Simulation summary

crystal; space group; theory; cell volume per atom [Å^3/atom]; expt.
CuInO2; P3m1; SevenNet-0 (machine-learned potential); 14.2; CuInO2 (R-3m): volume = 13.60 Å³/atom (diffraction)
Mn3Pt; #194; PET-OMat-S (machine-learned potential); 12.1; Mn3Pt (Pm-3m): volume = 14.08 Å³/atom (diffraction)
CsRbSnClI5; #44; r²SCAN; 43.6; -
YInScAlO6; #146; r²SCAN; 11.4; -
B1 lead selenide; -; PBE; 30.0; volume = 28.71 Å³/atom (diffraction)
RuCoNiAl; #216; PBEsol; 11.9; -
chalcopyrite CuInSe2; I-42d; MACE-MPA-0 (machine-learned potential); 25.4; volume = 24.26 Å³/atom (diffraction)
MgSnN2; P3m1; PET-OMat-S+D3(BJ) (machine-learned potential); 14.1; -
ZnSc2S4; Fd-3m; r²SCAN; 20.7; -
MgZn3O4; #221; WC; 9.6; -
Cd3F2Br3Cl; #42; PBE; 30.5; -
MoSeTe; Pm; PBE+D3(BJ); 22.5; -
PtNi4; C2/m; EAM (force field); 11.6; -
zinc-blende GaN; F-43m; LDA; 11.1; GaN (P63mc): volume = 11.52 Å³/atom (diffraction)
K2PtCl6-type rubidium hexachlorotellurate; -; LDA; 26.8; volume = 29.66 Å³/atom (diffraction)
CoRuSi4; #59; r²SCAN; 13.6; -